DFT results

Within HSE06 hybrid DFT, CdF<sub>6</sub>Si (#148) (biaxially strained by -2% in the (10-10) plane) is found to have a volume of 13.0 Å³/atom.
Au<sub>2</sub>InY<sub>2</sub> (#65) was studied in optPBE-vdW, where its volume equals 24.1 Å³/atom.
Within AM05, AgLa<sub>2</sub>Mg (#225) is found to have a volume of 28.3 Å³/atom.
La3CoAl3Si2 (P-62m) was studied in DFT-LDA, where its volume equals 20.4 Å³/atom.
Li<sub>2</sub>Lu<sub>2</sub>STe<sub>3</sub> (#5) was studied in DFT (PBEsol), where its volume equals 31.4 Å³/atom.
Within rev-vdW-DF2, TlSiS3 (P-31m) is found to have a volume of 23.0 Å³/atom.
Within HSE06 hybrid DFT, tetragonal manganese mononitride is found to have a volume of 9.4 Å³/atom.
Within WC, GeMgO<sub>4</sub>Zn (#74) is found to have a volume of 10.4 Å³/atom.
MoTa<sub>2</sub> (#123) was studied in HSE06 hybrid DFT, where its volume equals 17.1 Å³/atom.
Within HISS, CGaHf<sub>2</sub> (#166) (uniaxially strained by -0.75% along [11-20]) is found to have a volume of 16.0 Å³/atom.
PPtSr (#187) was studied in DFT (PBEsol), where its volume equals 21.5 Å³/atom.
Within MACE-MPA-0 (machine-learned potential), AlCuTi (#194) is found to have a volume of 14.7 Å³/atom.
Within PET-OMAD-S (machine-learned potential), AsIr<sub>2</sub>SbSe<sub>2</sub> (#4) (uniaxially strained by -1.5% along [001]) is found to have a volume of 18.5 Å³/atom.
Within r2SCAN meta-GGA, CuIn2 (P4/mmm) is found to have a volume of 21.1 Å³/atom.
Within r2SCAN meta-GGA, ZrAuAl2 (P4/mmm) is found to have a volume of 17.4 Å³/atom.
Within GAM, GeSi<sub>4</sub>Sn (#119) is found to have a volume of 23.0 Å³/atom.
CuFeS2 (C2) was studied in PET-OMat-S (machine-learned potential), where its volume equals 17.7 Å³/atom. Experiment gives CuFeS2 (I-42d) a volume of 18.22 Å³/atom (diffraction).
BrCaCl (#11) was studied in optB88-vdW, where its volume equals 28.1 Å³/atom.
w-aluminium nitride was studied in DFT (PBEsol), where its volume equals 10.5 Å³/atom. Experiment gives AlN (P63mc) a volume of 10.43 Å³/atom (diffraction).
Pt<sub>5</sub>S<sub>3</sub>Se<sub>5</sub>Te<sub>2</sub> (#156) (biaxially strained by -2% in the (0001) plane) was studied in rVV10, where its volume equals 21.9 Å³/atom.
Ag<sub>2</sub>BPt<sub>6</sub> (#225) was studied in r2SCAN meta-GGA, where its volume equals 15.0 Å³/atom.
Within DFT (PBEsol), ordered Ge<sub>0.125</sub>Si<sub>0.875</sub>C (#160) is found to have a volume of 10.5 Å³/atom.
Within SevenNet-l3i5 (machine-learned potential), ordered ScSe<sub>0.5</sub>Te<sub>0.5</sub> (#12) is found to have a volume of 23.0 Å³/atom.
Within PET-OMat-S (machine-learned potential), LiGeP (R3m) is found to have a volume of 18.8 Å³/atom.
CoFe<sub>3</sub>Ni<sub>2</sub> (#12) was studied in DFT (PBEsol), where its volume equals 10.8 Å³/atom.
CdMg<sub>2</sub>Se<sub>2</sub>Te<sub>4</sub>Zn<sub>3</sub> (#5) was studied in DFT (PBEsol), where its volume equals 28.4 Å³/atom.
BaS<sub>2</sub>Se<sub>4</sub>Sr<sub>5</sub> (#8) was studied in r2SCAN meta-GGA, where its volume equals 30.7 Å³/atom.
Within Stillinger-Weber (force field), CdSSe<sub>4</sub>Zn<sub>4</sub> (#160) is found to have a volume of 23.1 Å³/atom.
AlBr<sub>5</sub>H<sub>2</sub> (#1) was studied in HSE06+D3, where its volume equals 30.6 Å³/atom.
Within DFT-LDA, CdF<sub>6</sub>Pb (#148) is found to have a volume of 13.5 Å³/atom.
B1 lead monoselenide was studied in r2SCAN meta-GGA, where its volume equals 29.5 Å³/atom. As measured, it has a volume of 28.67 Å³/atom (298 K, diffraction).
Within r2SCAN+D4, Cu<sub>2</sub>LaLuO<sub>2</sub>Se<sub>2</sub> (#99) (uniaxially strained by -1.6% along [100]) is found to have a volume of 16.6 Å³/atom.